We ran r²SCAN on YCuSb2 [P4/nmm] and found that its volume is 22.9 Å³ per atom. Measurements on MnCO3 (R-3c) find a volume of 10.29 Å³/atom (295 K, diffraction). When calcite-type manganous carbonate is calculated with HSE06, the volume is 10.4 Å³ per atom. We ran HSEsol on LaAg5F8 [I-4m2] and found that its volume is 15.0 Å³ per atom. When Ba2LuSbO6 [Fm-3m] is calculated with r²SCAN+rVV10, the volume is 14.6 Å³ per atom. We ran r²SCAN on SnGe2O6 [C2/c] and found that its volume is 13.3 Å³ per atom. We ran r²SCAN on ThRh2In [P63/mmc] and found that its volume is 20.3 Å³ per atom. When CdTe (F-43m) is measured, the volume is 34.01 Å³/atom (diffraction). We ran r²SCAN+rVV10 on zincblende cadmium(II) telluride [F-43m] and found that its volume is 34.6 Å³ per atom. When SmBiO4 [C2/c] is calculated with r²SCAN+rVV10, the volume is 13.7 Å³ per atom. When Mg7Hg8SnSi16As32 [I-4] is calculated with r²SCANh, the volume is 23.7 Å³ per atom. When Zn2SeS [P-4m2] (no spin) is calculated with r²SCAN, the volume is 21.1 Å³ per atom. When Co4Ga13 [C2/m] is calculated with r²SCAN, the volume is 14.3 Å³ per atom. We ran r²SCAN on Ag8Mg3Ga4WF28 [Pm] and found that its volume is 13.0 Å³ per atom. When BaCrN2 [Cmce] is calculated with r²SCAN, the volume is 16.2 Å³ per atom. When Gd4C2Cl5 [Immm] is calculated with r²SCAN, the volume is 22.0 Å³ per atom. Measurements on In2Ge2O7 (C2/m) find a volume of 12.73 Å³/atom (300 K, diffraction). We ran r²SCAN on indium digermanate (In2Ge2O7) [Fd-3m] and found that its volume is 10.5 Å³ per atom. In the lab, CaMgSiO4 (Pnma) shows a volume of 12.20 Å³/atom (diffraction). We ran r²SCAN0 on monticellite (CaMgSiO4) [Pnma] and found that its volume is 12.0 Å³ per atom. In experiments on InS (Pnnm), the volume is 23.29 Å³/atom (diffraction). When indium(II) sulfide (InS) [P63/mmc] is calculated with vdW-DF3-opt2, the volume is 26.5 Å³ per atom. We ran r²SCAN on V4AlSiC2 [P-6m2] and found that its volume is 11.5 Å³ per atom. Experiment gives V3O5 (C2/c) a volume of 10.17 Å³/atom (diffraction). When high-temperature trivanadium pentoxide [C2/c] is calculated with r²SCAN, the volume is 10.1 Å³ per atom. We ran r²SCAN on Ti3Nb13 [Pm-3m] and found that its volume is 17.9 Å³ per atom. When Ba3CoNb2O9 [P-3m1] is calculated with r²SCAN+U, the volume is 13.7 Å³ per atom. When YTeF [Cmcm] is calculated with r²SCAN, the volume is 24.9 Å³ per atom. We ran r²SCAN on CaMg3 [Fm-3m] and found that its volume is 26.0 Å³ per atom. When TlInS2 (P63/mmc) is measured, the volume is 23.63 Å³/atom (diffraction). We ran r²SCAN+rVV10 on thallium indium sulfide-III and found that its volume is 23.7 Å³ per atom. When La3PbN [Pm-3m] is calculated with r²SCAN+rVV10, the volume is 26.6 Å³ per atom. When Cs2LiSbCl6 [Fm-3m] is calculated with r²SCAN+rVV10, the volume is 28.2 Å³ per atom. We ran r²SCAN+rVV10 on Sc2InSe4 [C2/m] and found that its volume is 25.2 Å³ per atom. We ran r²SCAN on Mo2NiAs [C2/m] and found that its volume is 14.0 Å³ per atom. We ran r²SCAN on Y2Al3Si [R-3m] and found that its volume is 19.3 Å³ per atom. When Ba4Bi2O [I4mm] is calculated with r²SCAN+rVV10, the volume is 37.1 Å³ per atom. When HfTi2N4 [Cmcm] is calculated with r²SCAN, the volume is 10.3 Å³ per atom. We ran r²SCAN+rVV10 on LiZn3Ga [Cmcm] and found that its volume is 14.7 Å³ per atom.